We ran MACE-MPA-0 (machine-learned potential) on tetragonal Sr3CaZn2 (P4mm) and found that its incompressibility is 21 GPa.
When monoclinic Ti6CN3 (P21/m) is calculated with PBEsol, the incompressibility is 221 GPa.
We ran PBEsol on tetragonal Mg2CuAl (P4mm) and found that its incompressibility is 61 GPa.
When orthorhombic Pd2CdIn5 (Amm2) is calculated with PET-OMat-S (machine-learned potential), the incompressibility is 57 GPa.
We ran PET-OMAD-S (machine-learned potential) on hexagonal V3Zn3Al (P63/m) and found that its incompressibility is 135 GPa.
In experiments on MgAl2O4 (Cmcm), the bulk modulus is 219 GPa (powder, synchrotron X-ray diffraction in a diamond anvil cell). We ran r²SCAN on CaTi2O4-type magnesium aluminum oxide and found that its incompressibility is 221 GPa.
When tetragonal TiNbSb (P4/nmm) is calculated with PBEsol, the incompressibility is 148 GPa.
We ran r²SCAN on tetragonal Sc6RuCo (I4/mmm) (remark: doubtful) and found that its incompressibility is 74 GPa.
We ran PET-MAD-S 1.6 (machine-learned potential) on FrScSe2 (P63/mmc) and found that its incompressibility is 40 GPa.
We ran PBEsol on monoclinic Zn3Al3As2PS3 (Cm) and found that its incompressibility is 75 GPa.
When rhombohedral Pb2CGe (R3m) is calculated with PET-MAD-S 1.6 (machine-learned potential), the incompressibility is 54 GPa.
We ran PET-OMat-S (machine-learned potential) on BaAl2S2Se2 (Cccm) and found that its incompressibility is 29 GPa.